compound, symmetry, case, method, remark, result, experimental value
β-zinc tetraborate, -, -, DFT-HSE06, -, calculated direct band gap 7.93 eV; crystallographic density D_x 4.06 g/cm^3; E_compound − E_competing phases 44 meV per atom, -
GdSnSbO6, P312, -, DFT-HSE06, -, calculated direct band gap 5.05 eV, -
HoAgTe2, P-42_1m, -, DFT-HSE06, 4f levels left out, calculated direct band gap 1.46 eV; calculated electronic band gap E_g with SOC included 1.38 eV, -
skutterudite Sn3Ir2Te3, -, -, DFT-HSE06, -, calculated direct band gap 1.14 eV; calculated electronic band gap E_g with SOC included 1.13 eV, -
Cu2ZnSiSe4 (copper zinc silicon selenide), Pmn2_1, -, DFT-HSE06, -, calculated direct band gap 1.68 eV, "smallest direct gap = 2.35 eV (wurtz-stannite, 300 K)"
stibnite-type BiSbSe3, -, -, DFT-HSE06, -, calculated direct band gap 1.41 eV, -
defect chalcopyrite zinc thiogallate, -, -, DFT-HSE06, -, calculated direct band gap 3.59 eV, -
Cu2MgSiTe3Se, Cm, -, DFT-HSE06, -, calculated direct band gap 1.64 eV, -
Ca3HfSi2O9, P2_1/c, -, DFT-HSE06, -, calculated direct band gap 6.57 eV, -
stephanite (Ag5SbS4), -, -, DFT-HSE06, -, calculated direct band gap 1.57 eV, band gap = 1.6 eV (stephanite)
kesterite Ag2ZnSnTe4, -, -, DFT-HSE06, -, calculated direct band gap 0.85 eV, -
Ag2CdSnSe3S, P1, -, DFT-HSE06, -, calculated direct band gap 1.13 eV; calculated electronic band gap E_g with SOC included 1.09 eV, -
Rb2InGe4As7, Cm, no spin, DFT-r2SCAN, -, calculated direct band gap 0.18 eV, -
Ca2CrNbO6, P2_1/c, -, DFT-HSE06, -, calculated direct band gap 3.77 eV, -
CuCd2InSe4, I-42m, -, DFT-HSE06, -, calculated direct band gap 1.04 eV; calculated electronic band gap E_g with SOC included 0.96 eV; crystallographic density D_x 5.55 g/cm^3; E_compound − E_competing phases 8 meV per atom, "CuCd2InSe4 (alloy, F-43m): band gap = 1.05 eV"
cubic perovskite cesium calcium chloride, -, -, DFT-HSE06, -, calculated direct band gap 7.06 eV, -
chalcopyrite AgGaSe2, I-42d, -, HSE06+D3, -, calculated direct band gap 1.52 eV; calculated electronic band gap E_g with SOC included 1.46 eV; crystallographic density D_x 5.81 g/cm^3; E_compound − E_competing phases -33 meV per atom, "band gap = 1.8 eV, density = 5.84 g/cm³ (chalcopyrite, X-ray)"
AgPtO2, P2/m, -, DFT-HSE06, -, calculated direct band gap 1.93 eV, -
LaTaON2 (lanthanum tantalum oxynitride), Fmmm, -, DFT-HSE06, -, calculated direct band gap 1.67 eV, "LaTaON2 (alloy, Imma): band gap = 2.0 eV (optical measurement)"
Sr2PdO3, Immm, -, DFT-HSE06, -, calculated direct band gap 2.36 eV; crystallographic density D_x 6.08 g/cm^3; E_compound − E_competing phases -37 meV per atom, "density = 6.06 g/cm³ (X-ray density, X-ray powder diffraction)"
Ba2WO5, Pnma, -, DFT-HSE06, -, calculated direct band gap 4.34 eV, "band gap = 3.9 eV (powder, UV-vis diffuse reflectance)"
Rb2Se3, Cmc2_1, -, DFT-HSE06, -, calculated direct band gap 1.67 eV, -
MgZnSeS, P3m1, -, DFT-HSE06, -, calculated direct band gap 3.13 eV; calculated electronic band gap E_g with SOC included 3.00 eV, -
sinoite (disilicon dinitride oxide), -, -, DFT-HSE06, -, calculated direct band gap 6.62 eV, -
Y2HfO5, Cmcm, -, DFT-HSE06, -, calculated direct band gap 5.94 eV, -
Cd5ZnO6, C2/m, -, DFT-HSE06, -, calculated direct band gap 1.07 eV, -
MgTiN2, I-42d, -, DFT-HSE06, -, calculated direct band gap 3.82 eV, -
InNb3O9, P2_1, -, r2SCAN+rVV10, -, calculated direct band gap 3.37 eV, -
GaTaF6, Fm-3m, -, DFT-HSE06, -, calculated direct band gap 5.34 eV, -
orthorhombic yttrium molybdate, Pbcn, -, DFT-HSE06, -, calculated direct band gap 5.54 eV; calculated electronic band gap E_g with SOC included 5.47 eV, "Y2Mo3O12 (phase not stated): optical gap = 4.1 eV (undoped, sol-gel sample, absorbs water, optical absorption)"
orthorhombic palladium disulfide, -, -, DFT-HSE06, -, calculated direct band gap 1.73 eV; calculated electronic band gap E_g with SOC included 0.86 eV, band gap = 0.7 eV
RbMgPO4 (rubidium magnesium phosphate), Pnma, -, DFT-HSE06, -, calculated direct band gap 6.00 eV, -